formula; symmetry; case; functional; volume [Å³/atom]; experiment
AlWMo2; P2/m; +1.6% biaxial strain in the (100) plane; DFT-PBEsol; 15.5; -
Ir2PtNiGe4; Pm; -; DFT-PBE; 15.7; -
MgO2Zn; Cm; -; DFT-PBE; 12.3; -
Hf2Mg3O7; Cmc21; -; SevenNet-0 (machine-learned potential); 11.5; -
CdPbSe2; Cm; -; rev-vdW-DF2; 27.5; -
Nb2SeTe3; P3m1; -; PBE+rVV10L; 25.8; -
WReS2Se2; P-6m2; +0.75% biaxial strain in the (0001) plane; r2SCAN+D3(BJ); 19.0; -
C14 Laves phase Fe2Ti; -; -; MACE-MPA-0 (machine-learned potential); 12.9; volume = 13.00 Å³/atom (diffraction)